With rVV10, we obtain for trigonal GeSSe [P3m1] (remark: without LO-TO splitting) a top optical phonon of 350 cm⁻¹.

With PET-MAD-S 1.6 (machine-learned potential), we obtain for hexagonal LiBaAs [P-6m2] an energy of formation of -1.15 eV per atom.

Calculations on monoclinic H2HgF4 [C2/m] with r²SCAN+D3(BJ) (remark: doubtful: two programs disagree under rVV10; without LO-TO splitting) yield a top optical phonon of 2714 cm⁻¹.

Calculations on monoclinic CaGaH5 [P21] (under biaxial strain of +1% in the (001) plane) with SevenNet-l3i5 (machine-learned potential) yield a volume of 11.1 Å³ per atom.

Calculations on tetragonal ordered Zr0.5Ti0.5NiGe2 [P4mm] (at 5 gigapascals) with PBEsol+DMFT yield a largest lasting moment of a d shell in the paramagnet of 0.148 μB, a largest instantaneous moment of a d shell of 1.624 μB and a mass enhancement of the quasiparticles of 1.224.

With r2SCAN, we obtain for LiIr [P-6m2] a density of states within about 0.2 eV of the Fermi level of 0.617 states/eV per atom, a Drude plasma energy (mean over directions) of 7.192 eV, a Drude plasma energy (in the basal plane) of 8.801 eV, a Drude plasma energy (along c) of 0.506 eV, a resistivity times mean free path, ρλ (mean over directions) of 7.998 10⁻¹⁶ Ω m² and a resistivity times mean free path, ρλ (in the basal plane) of 5.347 10⁻¹⁶ Ω m².

Calculations on cubic TaPt3 [Pm-3m] with r²SCAN+rVV10 yield a density of states within about 0.2 eV of the Fermi level of 1.194 states/eV per atom and a mean Fermi velocity of 2.638 10⁵ m/s.

Calculations on YInGe2O7 [C2] with LDA yield a calculated band gap of 2.82 eV.

With PBEsol, we obtain for rhombohedral YScIn2N4 [R-3m] a lowest optical phonon at the zone centre (negative if imaginary) of 85.26 cm⁻¹.

Calculations on tetragonal Ir3Ga2Al [P4/mmm] with r2SCAN yield a bulk modulus of 247 GPa.

Calculations on orthorhombic Cs3Au2Br [Immm] with r2SCAN (remark: without LO-TO splitting) yield a top optical phonon of 78 cm⁻¹.

Calculations on Cs3Ag3P2 [R-3m] with PBEsol yield a static permittivity of 12.9.

With PBEsol+SOC, we obtain for orthorhombic RuIrO4 [Cmmm] a calculated band gap of 0.00 eV.

When Li2CO3 (C2/c) is measured, the volume is 9.74 Å³/atom (diffraction). Calculations on zabuyelite (Li2CO3) [C2/c] with r²SCAN+rVV10 yield a volume of 9.5 Å³ per atom.

With optPBE-vdW, we obtain for orthorhombic ordered W0.5Mo0.5Ru [Pmmm] a lowest optical phonon at the zone centre (negative if imaginary) of 89.90 cm⁻¹.

Calculations on V3Cu2 [I4/mmm] with PET-MAD-S 1.6 (machine-learned potential) yield a shear modulus (Hill average) of 57.70 GPa, a Young's modulus (Hill average) of 154.9 GPa, an elastic constant C11 of 214.6 GPa, an elastic constant C12 of 159.1 GPa, an elastic constant C13 of 120.9 GPa and an elastic constant C33 of 247.5 GPa.

With LDA, we obtain for tetragonal NaLiTe [P4/nmm] an elastic constant C13 of 18.13 GPa, an elastic constant C33 of 45.88 GPa, an elastic constant C44 of 15.42 GPa, a Poisson's ratio (Hill average) of 0.257, a longitudinal speed of sound in a polycrystal of 3.635 km/s and a transverse speed of sound in a polycrystal of 2.080 km/s.

Calculations on cubic NaAg3ZrSe4 [P-43m] (under biaxial strain of -2% in the (111) plane) with r2SCAN (remark: without LO-TO splitting) yield a top optical phonon of 272 cm⁻¹.

With GLLB-SC, we obtain for rhombohedral BiGaF6 [R-3] (under biaxial strain of -0.5% in the (11-20) plane) a calculated smallest direct gap of 7.903 eV.

With r2SCAN, we obtain for orthorhombic PtPd2 [Cmcm] (-4.5% [001] uniaxial strain) a lowest optical phonon at the zone centre (negative if imaginary) of 86.03 cm⁻¹.

With PBEsol, we obtain for W3Mo [Pm-3n] a bulk modulus of 309 GPa.

Calculations on tetragonal CdRu2Al3 [P4/mmm] with LDA yield a density of states within about 0.2 eV of the Fermi level of 0.266 states/eV per atom.

With GFN1-xTB (tight binding), we obtain for rhombohedral InAl5P6 [R3] a lowest optical phonon at the zone centre (negative if imaginary) of 73.40 cm⁻¹.

Calculations on BaSn2Te3 [P-3m1] with PBEsol yield an elastic constant C13 of 33.54 GPa, an elastic constant C33 of 63.40 GPa, an elastic constant C44 of 38.96 GPa, a Poisson's ratio (Hill average) of 0.262, a longitudinal speed of sound in a polycrystal of 3.441 km/s and a transverse speed of sound in a polycrystal of 1.953 km/s.